crystal; symmetry; system; experiment; method; result
cubic aluminum arsenide; -; -; -; PBEsol; hole effective mass (harmonic mean over directions) 0.231 m0
CsO3Cl; R3m, rhombohedral; in the RbO3Cl lattice; -; WC; hole effective mass (harmonic mean over directions) 1.587 m0
cubic diamond (carbon); -; (001) biaxial strain, ε∥ = +1.6%, ε⊥ = 0; unstrained C (diamond, Fd-3m): hole mass 1.1 m_e (300 K); WC; "hole effective mass (harmonic mean over directions) 0.340 m0; strain energy Es 10.36 meV per atom; direction-averaged in-plane stress σip (positive for tension) 17.48 GPa"
wurtzite indium(III) phosphide; -; -; InP (P63mc): hole mass 0.25 m_e (nanostructure, in the basal plane, magneto-photoluminescence up to 29 T); AM05; hole effective mass (harmonic mean over directions) 0.151 m0